DFT results

| crystal | symmetry | case | theory | remark | result | lab value |
|---|---|---|---|---|---|---|
| CdZnSSe | Pmm2 | +2% biaxial strain parallel to (010), zero out-of-plane strain | DFT-PBE | - | lowest zone-center optical phonon frequency (negative if imaginary) 61.30 cm^-1 | - |
| MnAg$_2$Sn$_2$ | Imma | - | DFT-PBE | - | volume per atom 21.2 Å³/atom | - |
| silicon | Cmcm | - | LAK | doubtful: it includes the strain energy of another functional's geometry | energy relative to the Pm$\bar{3}$m phase -4.76 meV atom⁻¹ | - |
| magnesium sulfide | R3m | - | DFT-PBE | - | density 2.030 g/cm3; mean nearest-neighbor separation 2.463 Å; lattice parameter a 4.038 Å; lattice constant c 68.55 Å; mean bond length between the Mg site and its 4 nearest neighbours 2.465 Å | MgS (cubic, Fm-3m): density 2.68 g/cm³ (298 K) |
| CaAl$_2$ZrO$_6$ | R32 | - | DFT-PBEsol | - | ΔH$_f$ -3.19 eV per atom | - |
| PtNiAl3 | P3m1 | +1.6% uniaxial strain along [1-100] | MACE-MPA-0 (machine-learned potential) | - | energy relative to the unstrained structure 2.024 meV atom⁻¹; uniaxial stress (tension positive) 2.660 GPa | - |
| In3Ga4AlS8 | P3m1 | - | DFT (LDA) | - | electron effective mass m* 0.17 m0 | - |
| Fe3Co10Pd | P3m1 | - | DFT-r2SCAN | - | calculated bandgap 0.00 eV | - |
| SnMgO2 | P4mm | at 6 GPa | PBEsol+D3 | doubtful: it relaxed to a cell whose proportions differ from the given one's by over 8% | calculated E$_g$^dir 1.225 eV | - |
| AsSbSeTe$_2$ | R3m | - | r2SCAN0 | doubtful: the step to a band edge, which was taken from another method's bands, may not hold here | calculated E$_g$^dir 0.823 eV | - |
| FeCoPt | P3m1 | - | MACE-MPA-0 (machine-learned potential) | - | bulk modulus B$_0$ 190 GPa | - |
| Pt$_2$ZnAg | P4/mmm | under biaxial strain of -2% in the (001) plane | MACE-MPA-0 (machine-learned potential) | - | lowest zone-center optical phonon frequency (negative if imaginary) 90.84 cm^-1 | - |
| SnZn$_2$SeTe$_2$ | P$\bar{3}$m1 | - | DFT-PBEsol | - | volume per atom 23.4 Å³/atom | - |
| Si$_2$CGe | R3m | under biaxial strain of +1.6% in the (0001) plane | DFT-PBE | - | DOS near E$_F$ (about ±0.2 eV) 0.193 states/eV per atom | - |
| Be$_3$ZnO$_4$ | Amm2 | - | DFT-PBE | - | maximum first-shell bond length around zinc 1.968 Å | - |
| Bi6Te5Se | P3m1 | - | HSE06@PBE | doubtful: the k-points may have missed a band edge, or a crossing of bands | calculated E$_g$^dir 0.214 eV | - |
| HfNiPb | F$\bar{4}$3m | - | DFT-PBEsol | - | calculated bandgap 0.26 eV | - |
| SrCaBi | I4/mmm | - | DFT-PBE | - | volume per atom 37.3 Å³/atom | - |
| K$_2$SbNbO$_6$ | Fm$\bar{3}$m | - | SevenNet-l3i5 (machine-learned potential) | without LO-TO splitting | ω$_{max}$(Γ) 821 cm^-1 | - |
| HfZrS$_4$ | - | sheet, in-plane ε$_{xx}$ = ε$_{yy}$ = -1% | DFT (LDA) | - | ionization energy 6.44 eV | - |
| TiNbGe$_2$ | Cmmm | P = 10 GPa | DFT-r2SCAN | - | maximum first-shell bond length around titanium 2.549 Å; ΔV/V -6.194 % | - |
| W$_2$Mo | Fmmm | under uniaxial strain of +3% in the [100] direction | DFT-PBE | - | volume per atom 16.3 Å³/atom | - |
| LaSi$_2$NbO$_8$ | I$\bar{4}$m2 | under biaxial strain of +2.4% in the (100) plane | CHGNet 0.3.0+D3(BJ) (machine-learned potential) | - | volume per atom 12.4 Å³/atom | - |
| GdZnPO | R-3m | +1% uniaxial strain along [1-100] | DFT-PBEsol | - | maximum spin magnetic moment on a single atom 6.763 Bohr magnetons; energy relative to the unstrained structure 0.771 meV atom⁻¹; uniaxial stress (tension positive) 1.589 GPa | - |
| Mg$_2$TiGeO$_6$ | R3 | - | DFT-PBEsol | - | bulk modulus B$_0$ 176 GPa | - |
| Pb$_2$NbSnO$_6$ | P4/mmm | - | RPBE | - | volume per atom 14.8 Å³/atom | - |
| Mo3SnS5Se3 | P3m1 | -3% uniaxial strain along [11-20], other dimensions held | PBE+D3(BJ) | - | energy relative to the unstrained structure 11.31 meV atom⁻¹; uniaxial stress (tension positive) -6.311 GPa | - |
| GeO2 | I41/amd | - | DFT-PBE | without LO-TO splitting | ω$_{max}$(Γ) 769 cm^-1 | GeO2 (rutile, P42/mnm): highest zone-centre phonon 870 cm⁻¹ (single crystal, B2g, Raman) |
| CsLaZr$_2$O$_6$ | Amm2 | uniaxial ε_[010] = -3%, ε$_⊥$ = 0 | DFT-PBEsol | - | calculated E$_g$^dir 3.226 eV | - |
| W3Mo5 | C2/m | - | DFT-PBEsol | - | lattice parameter a 10.43 Å; b-axis lattice constant 8.882 Å; lattice constant c 2.716 Å; density 13.81 g/cm3; mean nearest-neighbor separation 2.716 Å; lattice angle β of the conventional cell 99.92 degrees | - |
| tin | Immm | P = 1 GPa | DFT-PBE | - | volume per atom 27.4 Å³/atom | Sn (I41/amd) at ambient pressure: volume 27.05 Å³/atom (diffraction) |
| hexagonal-diamond germanium | - | under uniaxial strain of -1.5% in the [11$\bar{2}$0] direction | DFT-HSE06 | - | calculated bandgap 0.33 eV | - |